Computed values

PBEsol predicts that MoPt2Si3 [Pmc21] (biaxially strained by +1% in the (001) plane) has a calculated energy band gap of 0.00 eV. PET-MAD-S 1.6 (machine-learned potential) predicts that WMoO6 [P4/nmm] has a mean atomic volume of 14.1 Å³ per atom. GFN1-xTB (tight binding) gives Si2CGe [P3m1] a mean atomic volume of 16.5 Å³ per atom. PBEsol gives cubic zirconium dioxide [Fm-3m] an electron band mass of 0.76 m_e. LDA predicts that TaNb3Co12 [Pmm2] (-2.4% uniaxial strain along [010]) has a density of states N(E) averaged over approximately EF ± 0.4 eV of 1.112 states/eV per atom. PBEsol+D3(BJ) predicts that Li2AgCd [F-43m] has a c44 of 36.11 GPa. PBEsol0 gives cubic PTO [Pm-3m] a calculated Eg^dir of 3.418 eV. PBEsol predicts that Pt4GeSi3 [R3] (lattice fixed to that of Ni4GeSi3) has a density of states N(E) averaged over approximately EF ± 0.2 eV of 0.254 states/eV per atom. MACE-MPA-0+D3(BJ) (machine-learned potential) gives InGaAl2O6 [R3] a mean atomic volume of 9.9 Å³ per atom. PBE gives VCr [Pm-3m] a calculated energy band gap of 0.00 eV. PBE predicts that In5PAs2Sb2 [R3m] (biaxially strained by -1.5% in the (0001) plane) has a mean atomic volume of 31.0 Å³ per atom. PET-OMat-S (machine-learned potential) predicts that Ti2MoVSi4 [Pmm2] has a bulk elastic modulus of 155 GPa. PBE predicts that HfZr2TiO8 [Amm2] (remark: doubtful: it includes the strain energy of another functional's geometry) has a ΔHf of -3.28 eV/atom. PBE gives CrMn3O8 [C2/m] a mean atomic volume of 9.4 Å³ per atom. When unstrained RbAu4In2 (I4/mcm) is measured, the volume is 23.06 Å³/atom (293 K, diffraction). PET-MAD-S 1.6 (machine-learned potential) predicts that RbAu4In2 [I4/mcm] (under uniaxial strain of +1.6% in the [001] direction) has a mean atomic volume of 24.0 Å³ per atom. When unstrained FeB (Pnma) is measured, the volume is 8.23 Å³/atom (300 K, diffraction). PET-OMat-S (machine-learned potential) gives β-FeB [Pnma] (-1% biaxial strain in the (001) plane) a mean atomic volume of 7.9 Å³ per atom. PBE predicts that HgSnGeO [R3m] has a mean atomic volume of 25.2 Å³ per atom. PBE+D3(BJ) gives nickel phosphorus trisulfide [C2/m] a mean atomic volume of 17.6 Å³ per atom. PBE+D3(BJ) predicts that NaBH8O7 [P-1] (-2% biaxial strain in the (001) plane) (remark: doubtful) has an electron band mass of 2.60 m_e. PBEsol predicts that pyrite-type CdS2 [Pa-3] has a G_VRH of 26.18 GPa, a Young's modulus (Voigt–Reuss–Hill average) of 70.32 GPa, a c11 of 110.5 GPa, a c12 of 56.76 GPa and a c44 of 25.73 GPa. PBEsol+D3(BJ) gives lithium indium oxide [I41/amd] ((001) biaxial strain, ε∥ = +3%, ε⊥ = 0) an electron band mass of 0.29 m_e. PBEsol gives Li2H2SeO5 [P21] (under uniaxial strain of -0.8% in the [001] direction) an E(ε) − E(0) of 0.152 meV/atom and a uniaxial tensile stress (negative in compression) of -0.297 GPa. PBE+U predicts that KNa2NiO3 [Cmcm] has a largest single-site spin moment (m_max) of 1.970 Bohr magnetons. PET-MAD-S 1.6 (machine-learned potential) predicts that Ge4Si3 [R3m] (-2.4% biaxial strain in the (0001) plane) has an E(ε) − E(0) of 14.23 meV/atom and a mean biaxial stress (tension positive) of -4.569 GPa.